Computed values

| Formula | Symmetry | System | Functional | Remark | Result | lab value |
|---|---|---|---|---|---|---|
| In$_{4}$AsSb$_{3}$ | No. 7 | - | r²SCAN | - | total-energy difference E − E(ordered Pmm2) 0.025 meV/atom | - |
| NbHf$_{3}$CN$_{2}$ | No. 44 | [001] axis strained uniaxially by +1% | PET-OMAD-S (machine-learned potential) | - | E$_{strain}$ 1.442 meV/atom; σ$_{uniaxial}$ (tensile > 0) 3.456 GPa | - |
| Zr$_{3}$TiC$_{2}$Ga$_{2}$ | No. 156 | in the Zr$_{3}$TiC$_{2}$Sn$_{2}$ lattice | GGA-PBEsol | - | bulk modulus K 102 GPa | - |
| NbSe2 | Pa-3 | - | r²SCAN+D3(BJ) | - | formation energy per atom -0.5 eV/atom | - |
| V6Ru7 | R-3m | +0.75% uniaxial strain along [0001] | PET-OMat-S (machine-learned potential) | - | cell volume per atom 14 Å^3/atom | - |
| Bi$_{2}$NiO$_{6}$ | No. 136 | ferromagnetic (001) sheets with alternating magnetization | HSE | - | largest atomic spin magnetic moment 1.702 μ_B | - |
| Pt2AgCu3Al2 | R3m | - | r²SCAN | - | cell volume per atom 14 Å^3/atom | - |
| SrAu2ZnSn | #5 | - | GGA-PBEsol | - | calculated electronic band gap 0.0 eV | - |
| triclinic CuWO4 | P-1 | +2.4% biaxial strain in the (001) plane | PET-OMat-S (machine-learned potential) | - | cell volume per atom 12 Å^3/atom | unstrained CuWO4 (P-1): volume = 11.02 Å³/atom (diffraction) |
| WZnN$_{2}$ | No. 194 | - | HSE | - | calculated E$_{g}$^dir 2.371 eV; harmonic average of the effective mass of holes over crystal directions 0.560 mₑ; polycrystalline shear modulus in the Voigt-Reuss-Hill approximation 135.9 GPa; Hill-averaged Young's modulus 353.9 GPa; elastic stiffness c11 606.3 GPa; elastic stiffness c12 213.5 GPa | - |
| SeO2 | P42/mbc | +2.25% shear strain between [110] and [001] | r²SCAN+D3(BJ) | - | calculated E$_{g}$^dir 4.211 eV | - |
| B2 AuTi | - | - | EAM (force field) | without LO-TO splitting | highest Γ-point phonon frequency 183 cm-1 | - |
| GaCr | No. 221 | [111] axis strained uniaxially by +1.6% | MACE-MPA-0 (machine-learned potential) | - | E$_{strain}$ 1.983 meV/atom; σ$_{uniaxial}$ (tensile > 0) 2.655 GPa | - |
| Ag$_{2}$LaGeSb | No. 129 | - | PET-OMat-S (machine-learned potential) | - | cell volume per atom 24 Å^3/atom | - |
| BaKP | No. 216 | (110) plane strained biaxially by +1.2% | DD-r²SCANH | - | calculated electronic band gap 2.1 eV | - |
| Bi$_{2}$UO$_{6}$ | No. 164 | - | GGA-PBEsol | - | cell volume per atom 14 Å^3/atom | - |
| barium difluoride (BaF$_{2}$) | No. 129 | - | GGA-PBEsol | - | calculated E$_{g}$^dir 6.385 eV | BaF2 (Fm-3m): smallest direct gap = 11.0 eV (far-UV reflectance) |
| Cd$_{2}$BaCs$_{2}$Te$_{4}$ | No. 12 | - | HSE | - | calculated E$_{g}$^dir 2.269 eV | - |
| RuAsS | No. 4 | in the RuAsSe lattice | HSE | doubtful | harmonic average of the effective mass of holes over crystal directions 1.613 mₑ | - |
| Hg$_{3}$CdMg$_{2}$O$_{6}$ | No. 12 | - | GW (G0W0@PBE) | - | calculated E$_{g}$^dir 3.055 eV | - |
| americium diiodide (AmI$_{2}$) | No. 14 | - | GGA-PBEsol | - | formation energy per atom -1.6 eV/atom | - |
| Pt$_{2}$NbSe$_{4}$Te$_{2}$ | No. 8 | [010] axis strained uniaxially by +1% | r²SCAN+rVV10 | - | maximum first-shell bond length around selenium 2.673 Å; average transverse strain -0.428 % | - |
| cadmium metaborate (CdB$_{2}$O$_{4}$) | No. 87 | [001] axis strained uniaxially by -1.2% | DFT-LDA | - | electron effective mass m* 0.58 mₑ | - |
| AlGaInN$_{3}$ | No. 115 | Pmm2-type order, 40% pairs of dissimilar atoms | r²SCAN | - | ρ 5.687 g/cc; ⟨d$_{NN}$⟩ 1.970 Å | - |
| Ca4SbBr5 | C2/m | - | r²SCAN | - | cell volume per atom 34 Å^3/atom | - |
| TaRuCu3Pt | Cm | Cm order with 33% unlike pairs | BLYP | doubtful: it includes the strain energy of another functional's geometry | total-energy difference E − E(ordered R3m) 6.637 meV/atom | - |
| CdHg$_{3}$S$_{4}$ | No. 215 | - | AM05 | - | cell volume per atom 26 Å^3/atom | - |
| BiSn$_{2}$Au$_{4}$Sb | No. 3 | - | r²SCAN | doubtful: it includes the strain energy of another functional's geometry | formation energy per atom 0.0 eV/atom | - |
| Mg$_{2}$Pb$_{2}$SeTe$_{3}$ | No. 115 | - | HSE | - | cell volume per atom 38 Å^3/atom | - |
| CeLaCd3Pb3 | P-4m2 | -2.4% biaxial strain in the (100) plane | SevenNet-0 (machine-learned potential) | - | E$_{strain}$ 5.544 meV/atom; mean in-plane stress (negative in compression) -1.373 GPa | - |
| C7H8As2O2 | Cc | - | rVV10 | - | calculated E$_{g}$^dir 0.552 eV | - |
| SrPt2SiGe | #107 | - | GGA-PBEsol | - | formation energy per atom -0.8 eV/atom | - |